{"formula": "HgZn4S3Se2", "sg": "Cm", "case": "+2% biaxial strain parallel to (0001), zero out-of-plane strain", "xc": "Stillinger-Weber (force field)", "strain energy [meV per atom]": 8.882, "average of the two in-plane principal stresses (tension taken as positive) [GPa]": 3.195}
{"formula": "KBa4Sb3O", "sg": "I4/mcm", "xc": "revPBE+D3(BJ)", "remark": "doubtful: it includes the strain energy of another functional's geometry", "formation energy [eV atom⁻¹]": -1.34}
{"formula": "tantalum tungsten nitride TaW7N8", "sg": "Fmm2", "xc": "PET-OMat-S (machine-learned potential)", "bulk modulus K [GPa]": 359}
{"formula": "Zr4SiC", "sg": "Imma", "case": "biaxial ε_∥ = -0.8%, (001) plane", "xc": "DFT-PBEsol", "volume [Å³ per atom]": 19.4}
{"formula": "scandium silver titanium nitride Sc2AgTiN4", "sg": "P-6m2", "xc": "PET-MAD-S 1.6 (machine-learned potential)", "bulk modulus K [GPa]": 159}
{"formula": "cadmium zinc fluoride CdZnF4", "sg": "Cmmm", "case": "P = 3 GPa", "xc": "PET-MAD-S 1.6+D3(BJ) (machine-learned potential)", "remark": "without LO-TO splitting", "highest optical phonon frequency at Γ [cm-1]": 531}
{"formula": "spinel NiCr2O4", "sg": "Fd-3m", "case": "biaxial ε_∥ = +3%, (001) plane", "lab value": "unstrained NiCr2O4 (Fddd): ordered moment = 1.83 μB (for Ni, 2 K, neutron powder diffraction)", "xc": "DFT-PBEsol", "density of states within about 0.4 eV of the Fermi energy [states/eV per atom]": 0.500, "spin polarization P close to the Fermi level [%]": 98.09, "max. atomic spin moment m_s [μ_B]": 2.658, "strain energy [meV per atom]": 9.214, "average of the two in-plane principal stresses (tension taken as positive) [GPa]": 5.657}
{"formula": "Nb3TaCN3", "sg": "Pmm2", "case": "fixed Nb3VCN3 cell", "xc": "DFT-PBE", "density of states within about 0.2 eV of the Fermi energy [states/eV per atom]": 0.455}
{"formula": "barium calcium hafnium oxide BaCaHf2O6", "sg": "Pm", "xc": "MACE-MPA-0 (machine-learned potential)", "remark": "doubtful", "bulk modulus K [GPa]": 142}
{"formula": "TiTaNbCo9 intermetallic", "sg": "P4mm", "xc": "MACE-MPA-0 (machine-learned potential)", "Voigt–Reuss–Hill shear modulus [GPa]": 102.5, "VRH-averaged elastic modulus E [GPa]": 265.6, "c11 [GPa]": 307.9, "c12 [GPa]": 172.0, "c13 [GPa]": 174.6, "c33 [GPa]": 289.2}
{"formula": "cadmium zinc chloride CdZnCl4", "case": "two-dimensional crystal", "xc": "DFT (LDA)", "min. optical phonon freq. at Γ (imag. as negative) [cm-1]": 58.59}
{"formula": "NbWSSe3", "sg": "P3m1", "case": "+1% biaxial strain in the (0001) plane", "xc": "optB86b-vdW", "density of states within about 0.2 eV of the Fermi energy [states/eV per atom]": 0.495}
{"formula": "LaGaO3", "sg": "Imma", "case": "+1.5% uniaxial strain along [001], other dimensions held", "xc": "DFT-PBE", "remark": "doubtful", "directionally averaged hole effective mass (harmonic mean) [m_0]": 1.587}
{"formula": "ScInN2", "sg": "R-3m", "xc": "DFT-PBE", "directionally averaged hole effective mass (harmonic mean) [m_0]": 0.421}
{"formula": "SbFeO3", "sg": "R3c", "xc": "PET-OMat-S (machine-learned potential)", "remark": "not the ground state", "c44 [GPa]": 11.70, "ν (Hill average)": 0.327, "longitudinal wave velocity of the polycrystalline aggregate [km/s]": 3.893, "polycrystalline shear wave velocity [km/s]": 1.974, "Debye temperature from elastic constants [K]": 275.4}
{"formula": "PbSnO3", "sg": "I4/m", "case": "-3% biaxial strain in the (001) plane", "lab value": "unstrained PbSnO3 (phase not stated): density = 8.1 g/cm³", "xc": "DFT-PBEsol", "lattice constant a [Å]": 12.80, "lattice parameter c [Å]": 3.990, "theoretical density [g/cm³]": 7.598, "mean distance to the closest neighbouring atom [Å]": 2.035, "minimum first-shell distance around Sn [Å]": 1.949, "longest center-to-vertex distance in the Sn coordination polyhedron [Å]": 2.219}
{"formula": "Na4Br3Cl", "sg": "Pm-3m", "xc": "BLYP", "directionally averaged hole effective mass (harmonic mean) [m_0]": 1.196}
{"formula": "Au3Ag4In5 intermetallic", "sg": "Cm", "xc": "DFT-r2SCAN", "lattice constant a [Å]": 9.569, "unit cell dimension b [Å]": 5.711, "lattice parameter c [Å]": 9.525, "theoretical density [g/cm³]": 10.85, "mean distance to the closest neighbouring atom [Å]": 2.802, "lattice angle β of the conventional cell [degrees]": 110.2}
{"formula": "GePN3", "sg": "Amm2", "xc": "DFT (LDA)", "directionally averaged hole effective mass (harmonic mean) [m_0]": 0.802}
{"formula": "indium gallium selenide InGaSe2", "sg": "P-3m1", "xc": "DFT (LDA)", "directionally averaged hole effective mass (harmonic mean) [m_0]": 0.115}
{"formula": "hafnium cobalt nickel silicide Hf3Co4Ni2Si6", "sg": "F222", "xc": "DFT-r2SCAN", "density of states within about 0.4 eV of the Fermi energy [states/eV per atom]": 0.578}
{"formula": "In3Al2As3Sb2", "sg": "R3m", "xc": "PET-OMat-S (machine-learned potential)", "Debye temperature from elastic constants [K]": 242.2}
{"formula": "Ga5P2As3", "sg": "I-4m2", "case": "-2.4% biaxial strain in the (001) plane, other dimensions held", "xc": "MACE-MPA-0 (machine-learned potential)", "strain energy [meV per atom]": 14.12, "average of the two in-plane principal stresses (tension taken as positive) [GPa]": -4.369}
{"formula": "lithium silver chloride LiAgCl2", "sg": "R-3m", "case": "-3% strain along the [0001] axis, no transverse cell relaxation", "xc": "DFT-PBEsol", "directionally averaged hole effective mass (harmonic mean) [m_0]": 0.936, "strain energy [meV per atom]": 3.719, "uniaxial normal stress (compression negative) [GPa]": -2.037}